Computed values

DFT-HSE06 gives Cd5ZnS2Te4 (space group Cm) ((001) plane strained biaxially by +1.5%) a lattice parameter along the a axis of 23.23 Å, a unit-cell parameter b of 4.498 Å, a c-axis lattice parameter of 7.640 Å, a crystallographic density D_x of 5.324 g cm⁻³, a ⟨d_NN⟩ of 2.634 Å and a shortest Zn–neighbor distance in the first coordination shell of 2.374 Å.
DFT-PBEsol gives TiMn2Fe5 (space group I4/mmm) (external pressure of 2.5 GPa) (remark: doubtful) a lattice parameter along the a axis of 3.457 Å, a c-axis lattice parameter of 14.44 Å, a crystallographic density D_x of 8.407 g cm⁻³, a ⟨d_NN⟩ of 2.398 Å, a shortest Ti–neighbor distance in the first coordination shell of 2.445 Å and a longest Ti bond length in the first coordination shell of 2.590 Å.
DFT-PBEsol gives MgMnSe2 (space group P4/mmm) (at 5 GPa) (remark: not the ground state) a lattice parameter along the a axis of 3.702 Å, a c-axis lattice parameter of 15.79 Å, a crystallographic density D_x of 5.460 g cm⁻³, a ⟨d_NN⟩ of 2.596 Å, a shortest Mn–neighbor distance in the first coordination shell of 2.567 Å and a longest Mn bond length in the first coordination shell of 2.621 Å.
DFT-r2SCAN predicts that TiSn3S8 (space group R-3m) ((11-20) plane strained biaxially by -2%) has a lattice parameter along the a axis of 7.284 Å, a c-axis lattice parameter of 17.14 Å, a crystallographic density D_x of 4.112 g cm⁻³, a ⟨d_NN⟩ of 2.495 Å, a shortest Ti–neighbor distance in the first coordination shell of 2.449 Å and a longest Ti bond length in the first coordination shell of 2.460 Å.
DFT-PBEsol gives FeNi5 (space group P4/mmm) a lattice parameter along the a axis of 2.457 Å, a c-axis lattice parameter of 10.45 Å, a crystallographic density D_x of 9.194 g cm⁻³ and a ⟨d_NN⟩ of 2.449 Å.
DFT-r2SCAN predicts that MgAg2GeSe4 (space group C2) has a lattice parameter along the a axis of 8.517 Å, a unit-cell parameter b of 11.37 Å, a c-axis lattice parameter of 6.023 Å, a crystallographic density D_x of 5.059 g cm⁻³ and a ⟨d_NN⟩ of 2.472 Å.
DFT-r2SCAN gives Mg3PtGa3Ge2 (space group P-62m) a lattice parameter along the a axis of 6.755 Å, a c-axis lattice parameter of 4.000 Å, a crystallographic density D_x of 6.540 g cm⁻³ and a ⟨d_NN⟩ of 2.629 Å.
DFT-r2SCAN gives a sheet of WMoO6 a lattice parameter along the a axis of 3.708 Å, a unit-cell parameter b of 3.821 Å, a ⟨d_NN⟩ of 1.776 Å and an out-of-plane distance between the outermost atoms of 6.347 Å.
r2SCAN+rVV10 gives CoPtBr6 (space group C2/m) (spin-paired calculation) a lattice parameter along the a axis of 6.336 Å, a unit-cell parameter b of 10.87 Å, a c-axis lattice parameter of 6.194 Å, a crystallographic density D_x of 5.734 g cm⁻³ and a ⟨d_NN⟩ of 2.432 Å.
HSE06+D3 gives C12H12Br2Cl2CuN2 (space group P-1) a lattice parameter along the a axis of 6.167 Å, a unit-cell parameter b of 7.420 Å, a c-axis lattice parameter of 9.536 Å, a crystallographic density D_x of 2.081 g cm⁻³, a ⟨d_NN⟩ of 1.293 Å and a shortest H–neighbor distance in the first coordination shell of 1.084 Å. In the lab, it shows a = 6.095, b = 7.472, c = 9.565 Å (single crystal, 111 K, single-crystal X-ray diffraction, on the paper's own axes).
DFT-r2SCAN gives Hf3TiCr2Si4 (space group Amm2) a lattice parameter along the a axis of 3.754 Å, a unit-cell parameter b of 9.162 Å, a c-axis lattice parameter of 8.989 Å, a crystallographic density D_x of 8.591 g cm⁻³, a ⟨d_NN⟩ of 2.480 Å and a shortest Ti–neighbor distance in the first coordination shell of 2.523 Å.
DFT-PBEsol predicts that MnAlGe (space group Pmmn) (+−+− spin arrangement) has a lattice parameter along the a axis of 3.877 Å, a unit-cell parameter b of 3.876 Å, a c-axis lattice parameter of 5.834 Å, a crystallographic density D_x of 5.854 g cm⁻³ and a ⟨d_NN⟩ of 2.513 Å. Experimentally, MnAlGe (tetragonal, P4/nmm) has a density of 5.65 g/cm³.
DFT-r2SCAN gives TiRh2Al5 (space group Cm) a lattice parameter along the a axis of 18.33 Å, a unit-cell parameter b of 2.951 Å, a c-axis lattice parameter of 4.386 Å, a crystallographic density D_x of 5.444 g cm⁻³, a ⟨d_NN⟩ of 2.552 Å and an interaxial angle β in the conventional cell of 92.71 degrees.
DFT-r2SCAN predicts that cubic CsPbCl3 (space group Pm-3m) has a lattice parameter along the a axis of 5.674 Å, a crystallographic density D_x of 4.059 g cm⁻³, a ⟨d_NN⟩ of 3.072 Å, a shortest Cl–neighbor distance in the first coordination shell of 2.837 Å and a longest Cl bond length in the first coordination shell of 2.837 Å. As measured, it has a = 5.599 Å (cubic perovskite, above 47 C) and a density of 4.168 g/cm³ (cubic perovskite, 323 K, X-ray).
DFT-HSE06 gives AgLi2IrH6 (space group P-3m1) ((0001) plane strained biaxially by -0.5%) a lattice parameter along the a axis of 4.757 Å, a c-axis lattice parameter of 5.442 Å, a crystallographic density D_x of 4.982 g cm⁻³, a ⟨d_NN⟩ of 1.793 Å, a shortest Li–neighbor distance in the first coordination shell of 2.012 Å and a longest Li bond length in the first coordination shell of 2.012 Å.
DFT-r2SCAN gives Sc4ZrFe5 (space group P4/mmm) (remark: doubtful: the cell's symmetry or starting geometry may have kept it from a lower structure) a lattice parameter along the a axis of 3.228 Å, a c-axis lattice parameter of 16.36 Å, a crystallographic density D_x of 5.362 g cm⁻³, a ⟨d_NN⟩ of 2.791 Å, a shortest Sc–neighbor distance in the first coordination shell of 2.788 Å and a longest Sc bond length in the first coordination shell of 2.850 Å.